{"compound": "Ta2Sn3CdO9", "space_group": "No. 8", "method": "r2SCAN", "average volume per atom [A^3/atom]": 15.4}
{"compound": "Sc2Cu2P3", "space_group": "C2/m", "method": "r2SCAN", "average volume per atom [A^3/atom]": 15.9}
{"compound": "pilsenite (Bi4Te3)", "observed": "volume = 34.22 Å³/atom (diffraction)", "method": "optB86b-vdW", "average volume per atom [A^3/atom]": 34.6}
{"compound": "Hf2Sb3Te", "space_group": "Cm", "method": "r2SCAN", "average volume per atom [A^3/atom]": 24.9}
{"compound": "CuSbS", "space_group": "No. 62", "method": "r²SCAN+rVV10", "average volume per atom [A^3/atom]": 22.1}
{"compound": "InNi6Ta", "space_group": "No. 123", "method": "r2SCAN", "average volume per atom [A^3/atom]": 12.3}
{"compound": "HfRb2O3", "space_group": "No. 63", "method": "r²SCAN0", "average volume per atom [A^3/atom]": 19.1}
{"compound": "BaV4O9", "space_group": "P2/c", "observed": "volume = 11.75 Å³/atom (293 K, diffraction)", "method": "r²SCAN+U", "average volume per atom [A^3/atom]": 12.0}
{"compound": "ordered TiGe0.25Si0.75", "space_group": "No. 11", "method": "r2SCAN", "average volume per atom [A^3/atom]": 15.0}
{"compound": "Bi5Sr8I", "space_group": "No. 82", "method": "r²SCAN+rVV10", "average volume per atom [A^3/atom]": 37.1}
{"compound": "In3CuP2Te2", "space_group": "No. 115", "method": "HSE06", "average volume per atom [A^3/atom]": 28.0}
{"compound": "Zn2Al2S5", "space_group": "P21", "method": "r2SCAN", "average volume per atom [A^3/atom]": 20.8}